PBEsol+SOC gives rhombohedral lanthanum orthoferrite (at 2.5 GPa) a net magnetization of 0.68 μB/atom. Experiment gives LaFeO3 (orthorhombic perovskite, Pnma) at ambient pressure a saturation moment per atom of 0.0088 μB (single crystal, in a saturating field, weak ferromagnetic moment of canted antiferromagnet).

DFT (r2SCAN) gives ScSbFe2O6 [R3] (remark: not the ground state) a net magnetization of 0.80 μB/atom.

MS-B86bl predicts that Cu2SiO4 [I-42d] (+1.6% biaxial strain in the (001) plane, other dimensions held) has a net magnetization of 0.29 μB/atom.

PBEsol+SOC predicts that CaCoCu2 [R3m] has a net magnetization of 0.27 μB/atom.

DFT-PBEsol predicts that Sc6Co3RuNi2 [I4mm] has a net magnetization of 0.05 μB/atom.

rev-vdW-DF2+U+SOC gives ThCr2Si2-type GdIr2Si2 (-1% biaxial strain in the (001) plane) a net magnetization of 0.00 μB/atom.

DFT (r2SCAN) gives Rh2PtCoAl4 [R-3m] a net magnetization of 0.20 μB/atom.

PBEsol+SOC gives manganese aluminium boride MAB phase a net magnetization of 0.16 μB/atom.

r2SCAN+rVV10 predicts that CrNiIrPt [Pmmm] has a net magnetization of 0.73 μB/atom.

vdW-DF2 predicts that L12 Fe3Ga [Pm-3m] (-1% biaxial strain in the (001) plane) has a net magnetization of 1.73 μB/atom.

DFT (LDA) gives Ti3RhCo2 [P4/mmm] a net magnetization of 0.00 μB/atom.

DFT (LDA) gives FeRh3Al2 [P4/mmm] a net magnetization of 0.66 μB/atom.

rMS-RPBEl gives Ti3NbMoGe3 [P4mm] a net magnetization of 0.21 μB/atom.

DFT-PBEsol predicts that VFeCoGe [F-43m] has a net magnetization of 0.49 μB/atom. As measured, VFeCoGe (alloy, Im-3m) has a saturation moment per atom of 0.4481 μB (100 K, magnetization isotherm to 3 T).

optB88-vdW predicts that FeCoNi4 [Pmm2] has a net magnetization of 1.11 μB/atom.

HISS gives MoPt2Se4Te2 [P-3m1] a net magnetization of 0.28 μB/atom.

revPBE0 gives Mn3ZnS2Te2 [Pm] a net magnetization of 0.00 μB/atom.

optB86b-vdW gives Fe2Co [Fd-3m] (on the lattice of Fe2Pd) a net magnetization of 1.98 μB/atom.

r2SCAN+rVV10 gives TiV2S4Se2 [P-3m1] (on the lattice of TiSn2S4Se2) a net magnetization of 0.23 μB/atom.

HISS predicts that Ba2OsBiO6 [R-3] (remark: not the ground state) has a net magnetization of 0.30 μB/atom.

HISS predicts that MnHfBr6 [R-3] has a net magnetization of 0.00 μB/atom.

DFT-PBEsol predicts that BaFe2Se4 [I4/m] (remark: not the ground state) has a net magnetization of 0.19 μB/atom.

MS-B86bl gives manganese(II) hexafluorotitanate (MnTiF6) [Fm-3m] (+2% uniaxial strain along [111]) a net magnetization of 0.62 μB/atom.

DFT (r2SCAN) predicts that InMnSn [P4/nmm] has a net magnetization of 1.25 μB/atom.